Simulation summary

Compound, Symmetry, System, Method, Remark, Result, experimental value
Ba3MgO, "Pm-3m, No. 221", "Mg-site Sn (SnMg), 1 in every 8 substituted", vdW-DF3-opt1, -, "near-Fermi-level density of states (DOS, window half-width ≈ 0.4 eV) 0.895 states/eV per atom", -
SrCa3Zn2, P4mm, "Au substituting for Zn (next to 4 Ca and 4 Sr), 1 in 8", OFR2, -, "near-Fermi-level density of states (DOS, window half-width ≈ 0.4 eV) 0.830 states/eV per atom", -
MgLa2Zn3Al4, C222, "Sn substituting for Al (site 1 of 3), 1 in 12", WC, doubtful: it includes the strain energy of another functional's geometry, substitution energy E_sub 0.1 eV, -
CuC2N3, Cmcm, -, r2SCAN+D3(BJ), -, unit-cell parameter a 3.371 Å; cell parameter along the b axis 5.788 Å; unit-cell edge length c 15.59 Å, "a = 3.563, b = 6.111, c = 15.259 Å (293 K, powder X-ray diffraction, on the paper's own axes)"
lithium niobate-type MgO3Ti, -, "Ti-site Ta (TaTi), 1 in every 8 substituted", GGA-PBEsol, -, substitution energy E_sub 1.5 eV, -
Sr2AuAg3Al4, C222, "In substituting for Al (site 2 of 3), 1 in 12", optB88-vdW, -, "near-Fermi-level density of states (DOS, window half-width ≈ 0.4 eV) 0.475 states/eV per atom", -
BiSbAs2, Pm, "neutral Bi-on-Sb antisite, 32-atom cell", OFR2, -, "near-Fermi-level density of states (DOS, window half-width ≈ 0.4 eV) 0.145 states/eV per atom", -
AlIr2W(110) surface, "P4/mmm, No. 123", t_film = 6.0 Å, HSE, -, calculated energy gap 0.0 eV, -
Ca3Y, P4/nmm, "(001) surface, 21.5 Å film", GGA-PBEsol, -, specific surface energy 0.5 J m⁻², -
KInAu2I4, I222, -, HSE, -, calculated energy gap 3.2 eV, -
HoIS, "Pmmn, No. 59", -, HSE06+D3(BJ), -, magnetic moment per atom 1.3 μB/atom, -
Ag2Al3, "R-3m, No. 166", "neutral Al vacancy defect (VAl) (next to 3 Ag and 9 Al), 35-atom supercell", OFR2, -, "near-Fermi-level density of states (DOS, window half-width ≈ 0.4 eV) 0.346 states/eV per atom", -
As2BGa3N2, "Cm, No. 8", "neutral Ga vacancy defect (VGa) (site 3 of 3), 32-atom host supercell, chemical potentials taken from the elemental phases", DFT-LDA, doubtful: it includes the strain energy of another functional's geometry, formation enthalpy 1.1 eV, -
Pb2HgS2I2, C2/m, "(010) surface, 4.4 Å film", HSE, -, "calculated direct gap Eg,dir 3.251 eV", -
Al5CuHf, "P4/mmm, No. 123", "neutral Cu antisite on the Hf site (CuHf), 28-atom host supercell, chemical potentials taken from the elemental phases", r2SCAN+SOC, -, formation enthalpy 1.4 eV, -
NOP, "I212121, No. 24", "P-site Si (SiP), 1 in every 12 substituted", PBE0, doubtful: the cell isn't fully relaxed, calculated maximum gap around the Fermi energy 5.519 eV; calculated energy gap between occupied and unoccupied states 2.163 eV; total spin magnetic moment of the cell 1 μ_B; maximum spin magnetic moment on a single atom 0.360 μ_B, -